Computed values

Ga2 N1 P1 [#160] (pressurized to 12 GPa) was studied in PBE, where its average volume per atom equals 14.7 Å3/atom. Within PBEsol, Au4 Br1 N1 [#215] is found to have a lowest optical phonon frequency at Γ (imaginary shown as negative) of 21.14 cm^-1 and a signed birefringence (n<sub>ε</sub> − n<sub>ω</sub>) of 0.000. Within PBEsol, C1 N1 Nb1 Zr1 [#123] ((001) plane strained biaxially by +1%) is found to have a strain perpendicular to the (001) plane of -0.294 %. Within PET-MAD-S 1.6 (machine-learned potential), Ge1 Si5 [#119] (biaxially strained by -1.5% in the (110) plane, cell otherwise fixed) is found to have a strain energy per atom of 5.751 meV/atom and an average in-plane stress (σ<sub>xx</sub> + σ<sub>yy</sub>)/2 (tensile > 0) of -3.103 GPa. Within PBE, a sheet of S1 Se3 Sn1 Zr1 (uniaxially strained by +3.6% along a shortest lattice vector) is found to have a unit-cell parameter a of 3.893 angstrom, a unit-cell parameter b of 6.595 angstrom, a mean NN distance of 2.631 angstrom, a distance between the outermost atomic planes of 3.267 angstrom, a shortest center-to-vertex distance in the Zr coordination polyhedron of 2.481 angstrom and a longest Zr–X distance (X = first-shell neighbor) of 2.808 angstrom. NiCuZn2 [Pmmm] (+2.4% biaxial strain in the (010) plane) was studied in PBE, where its DOS near E<sub>F</sub> (about ±0.2 eV) equals 0.411 states/eV per atom, its mean carrier speed at the Fermi energy equals 6.686 10⁵ m/s, its strain energy per atom equals 2.543 meV/atom and its average in-plane stress (σ<sub>xx</sub> + σ<sub>yy</sub>)/2 (tensile > 0) equals 0.874 GPa. A sheet of Cd1 O6 Pb5 (uniaxial strain ε<sub>yy</sub> = +0.5%, y in-plane and ⊥ shortest lattice vector) was studied in revPBE, where its ionization energy equals 4.18 eV. Nb1 O8 Ti3 [#21] ((001) plane strained biaxially by +1%) was studied in PBEsol (remark: doubtful), where its DOS near E<sub>F</sub> (about ±0.4 eV) equals 0.359 states/eV per atom. Within revPBE, HfZrO4 [P21] (+1.6% biaxial strain in the (100) plane) is found to have a hole eff. mass (directional harmonic avg.) of 2.801 m0. w-BN [P63mc] (+1% biaxial strain in the (11-20) plane) was studied in PBEsol, where its lowest optical phonon frequency at Γ (imaginary shown as negative) equals 465.8 cm^-1 and its average ε<sub>∞</sub> equals 4.666. In the lab, unstrained BN (F-43m) shows an electronic permittivity of 4.46. Within HSE06@PBE, Al3 Ga1 N4 [#8] is found to have a calculated band gap E<sub>g</sub> of 4.85 eV. In experiments on Al3 Ga1 N4 (alloy, P63mc), the band gap is 5.2 eV (film, doped, 295 K, photoluminescence). Within PBE, Cd6 S1 Se1 Te4 [#21] is found to have a ΔH<sub>f</sub> of -0.50 eV per atom. Within MS2, NbTi2MoS8 [P-6m2] (on the lattice of NbW2MoS8) is found to have a DOS near E<sub>F</sub> (about ±0.4 eV) of 0.328 states/eV per atom. Within PET-MAD-S 1.6 (machine-learned potential), S5 Ta2 [#139] is found to have a ΔH<sub>f</sub> of -0.62 eV per atom. SbPS4 [P3m1] was studied in LDA (remark: doubtful: it includes the strain energy of another functional's geometry), where its ΔH<sub>f</sub> equals -0.15 eV per atom. Al1 Ga3 O6 [#8] was studied in PBEsol, where its ΔH<sub>f</sub> equals -2.22 eV per atom. I1 S1 Sb1 [#62] was studied in MACE-MPA-0+D3(BJ) (machine-learned potential), where its average volume per atom equals 29.8 Å3/atom. In the lab, it shows a volume of 29.49 Å³/atom (diffraction). Within PBE, L11 CoPt [R-3m] (-4.5% uniaxial strain along [0001], other dimensions held) is found to have a DOS near E<sub>F</sub> (about ±0.2 eV) of 1.040 states/eV per atom, a mean carrier speed at the Fermi energy of 3.935 10⁵ m/s, a spin polarisation in the vicinity of the Fermi level of -61.58 % and a maximum local spin moment of 1.831 μ_B. In experiments on unstrained CoPt (P4/mmm), the ordered moment is 1.7 μB (powder, for Co, neutron diffraction). Within PET-OMAD-S+D3(BJ) (machine-learned potential), S4 Se3 Zn7 [#160] is found to have an average volume per atom of 19.9 Å3/atom. Within MACE-MPA-0 (machine-learned potential), Au2In2SSe3 [C2] (remark: doubtful: it relaxed to a cell whose proportions differ from the given one's by over 8%) is found to have a ΔH<sub>f</sub> of -0.34 eV per atom. S1 Se1 Zn2 [#31] was studied in HSE06@PBE, where its calculated band gap E<sub>g</sub> equals 2.63 eV. As1 Ga2 P1 [#26] (+2.4% [010] uniaxial strain) was studied in MACE-MPA-0 (machine-learned potential), where its average volume per atom equals 22.6 Å3/atom. Within LDA, ScSbSe2Te [R3m] is found to have an average electron effective mass of 1.06 m0. Within PBE, Al7 Ga6 Ge4 Mn4 [#216] is found to have a unit-cell parameter a of 11.02 angstrom.